DFT results

According to r²SCAN, Hf2TiMoN4 (P4mm) has an E_form of -1.6 eV atom⁻¹.

According to WC, ScMnCo (Imma) (remark: not the ground state) has a magnetization M of 0.4 Bohr magnetons per atom.

At the PBE+D3(BJ) level, AlTaSe4 (P2/m) (at the lattice parameters of GaTaSe4) shows a ⟨dNN⟩ of 2.546 Å and an Al-site bond length averaged over the 6 nearest neighbours of 2.576 Å.

At the PBE+D3(BJ) level, VMoSe3S (P3m1) (on the lattice of WMoSe3S) shows a magnetization M of 0.1 Bohr magnetons per atom.

According to LDA (VWN), Co2NiPtCu4 (P4mm) has a mean density of states in a window of roughly ±0.2 eV centred on EF of 0.777 states/eV per atom, a spin polarization ratio near the Fermi energy of -53.78 % and a largest on-site spin moment of 1.663 μ_B.

According to PBE+D3, 4H-tin disulfide (+1.6% (0001) biaxial strain, out-of-plane dimension fixed) has a calculated VBM–CBM gap of 0.8 eV. When unstrained SnS2 (4-layer polytype, P63mc) is measured, the band gap is 2.22 eV (optical absorption).

At the r²SCAN+rVV10 level, HS (F-43m) shows an E_form of 0.8 eV atom⁻¹.

According to PBE+D3(BJ), PdNb2S3Se3 (Cm) (+1.6% axial strain in the [010] direction) has a mean density of states in a window of roughly ±0.2 eV centred on EF of 0.168 states/eV per atom, a strain energy of 2.257 meV/atom and a uniaxial stress σ (positive in tension) of 2.506 GPa.

At the GGA-PBEsol level, TiCo2Ni (P4/mmm) ((100)-plane biaxial strain: +1.6%) shows a mean density of states in a window of roughly ±0.2 eV centred on EF of 0.892 states/eV per atom, a mean Fermi velocity ⟨vF⟩ of 2.440 10⁵ m/s, a spin polarization ratio near the Fermi energy of -61.03 %, a largest on-site spin moment of 0.957 μ_B, a strain energy of 4.211 meV/atom and an average in-plane stress (tensile positive) of 4.113 GPa.

At the GGA-PBE level, LiNi2P (P-3c1) shows an E_form of -0.5 eV atom⁻¹.

At the PBE+D3(BJ) level, W3SnSSe7 (P3m1) (-2.4% (0001) biaxial strain, out-of-plane dimension fixed) shows a mean density of states in a window of roughly ±0.4 eV centred on EF of 0.185 states/eV per atom, a strain energy of 16.26 meV/atom and an average in-plane stress (tensile positive) of -5.312 GPa.

According to GFN1-xTB (tight binding), a sheet of ZrPtS2Se2 (+3% uniaxial strain in its plane, at right angles to a shortest lattice vector, other dimensions held) (remark: doubtful) has a conduction-band effective mass of 0.62 mₑ.

At the GW (G0W0@PBE) level, rutile titanium dioxide ((001)-plane biaxial strain: -3%) shows a calculated VBM–CBM gap of 3.2 eV. In experiments on unstrained TiO2 (rutile, P42/mnm), the band gap is 3.0 eV.

At the DFT-LDA level, WMoO6 (P2_1/m) shows a volume per atom of 14 Å^3/atom.

According to AM05, a sheet of InS (+2.4% uniaxial strain along a shortest lattice vector) has an ionisation energy of 6.3 eV.

At the GGA-PBE level, 2H-CuGaO2 (P63/mmc) shows a volume per atom of 11 Å^3/atom. Experiment gives CuGaO2 (R-3m) a volume of 11.32 Å³/atom (diffraction).